First-principles data

When cubic K2SnBr6 (Fm-3m) (+1.5% biaxial strain in the (001) plane) is calculated with PBEsol, the ρ is 3.813 g/cc, the average nearest-neighbor distance ⟨dNN⟩ is 2.857 Å, the shortest Sn–neighbor distance in the first coordination shell is 2.604 Å, the maximum distance from Sn to its first-shell neighbors is 2.618 Å and the (001) out-of-plane strain is -1.724 %. Measurements on unstrained K2SnBr6 (phase not stated) find a density of 3.783 g/cm³.

When AuMnSb (I-4m2) is calculated with PET-OMat-S (machine-learned potential), the volume per atom is 22.5 Å³/atom. Experiment gives AuMnSb (F-43m) a volume of 21.58 Å³/atom (diffraction).